DFT results

WMoO6 [Amm2], sheet, 2 layers by GGA-PBE (remark: doubtful) → work function Φ 7.90 eV
platinum diselenide, substitutional Bi on the Pt site in a sheet, 14.3% Bi by LDA → work function Φ 5.26 eV
SnSb2Te4, Ti substituting for Sb in a sheet, 1 in 8 by GGA-PBEsol (remark: doubtful) → work function Φ 4.16 eV
HfSi [P63/mmc], (10-10) surface, 9.6 Å film by GGA-PBEsol → work function Φ 4.51 eV
PtPdSi₂ [P2₁/m], (010) slab, 7.2 Å film by GGA-PBE → work function Φ 4.77 eV
CoNi2Al3 [P-3m1], (10-10) surface, 3.5 Å film by LDA → work function Φ 4.31 eV
VTaC2 [P4/mmm], (110) surface, 8.7 Å film by GGA-PBE → work function Φ 3.80 eV
NbW₂SiGe₅ [Cm], (010) slab, 9.3 Å film by GGA-PBE → work function Φ 4.27 eV
GeC₅ [P3m1], (11-20) slab, 6.9 Å film by r²SCAN → work function Φ 5.16 eV
Cs₂TaCl₆ [Fm-3m], (111) slab, 18.4 Å film by r²SCAN → work function Φ 3.20 eV
titanium monosilicide [Cmmm], (100) slab, 5.5 Å film by vdW-DF-cx → work function Φ 3.71 eV
bcc molybdenum, (110) slab, 20.1 Å film by GGA-PBE → work function Φ 4.54 eV; vs experimental value: work function 4.95 eV ((110) face)
GaSnTe₂ [P4/mmm], (110) slab, 12.2 Å film by rev-vdW-DF2 → work function Φ 4.72 eV
ordered Hf₀.₅Zr₀.₅STe₀.₅Se₀.₅, sheet by HSEsol (remark: doubtful: the step to a band edge, which was taken from another method's bands, may not hold here) → work function Φ 5.36 eV
Co₃Pd [Pmmm], (110) slab, 8.3 Å film by GGA-PBEsol → work function Φ 5.10 eV
rutile molybdenum dioxide, (100) slab, 4.7 Å film by GGA-PBE → work function Φ 4.38 eV; vs experimental value: MoO2 (P21/c): work function 5.9 eV (photoemission spectroscopy)
Fe₄Co [C2/m], (100) slab, 3.5 Å film by GGA-PBEsol (remark: doubtful) → work function Φ 4.74 eV
B₂AlAsSb₂ [P3m1], (11-20) slab, 5.7 Å film by HSE06+D3(BJ) (remark: doubtful: the run may have ended in a false, metastable or unconverged electronic or spin state) → work function Φ 5.38 eV
CeTe, (001) film, about 12 Å thick, with P for the outermost Te by GGA-PBEsol → work function Φ 3.02 eV
potassium metal [Im-3m], (001) slab, 15.6 Å film by WC → work function Φ 2.19 eV; vs experimental value: K (Im-3m): work function 2.26 eV
B2 HfCo, (110) slab, 13.2 Å film by GGA-PBE (remark: not the ground state) → work function Φ 4.00 eV
NbSSe [P6₃mc], sheet, 4 layers by GGA-PBE (remark: doubtful) → work function Φ 5.61 eV
TaTiO4 [Cmmm], (010) surface, 3.4 Å film by LDA → work function Φ 5.55 eV
Pt₂CuAl₆ [P-3m1], (10-10) slab, 10.8 Å film by GGA-PBE → work function Φ 4.30 eV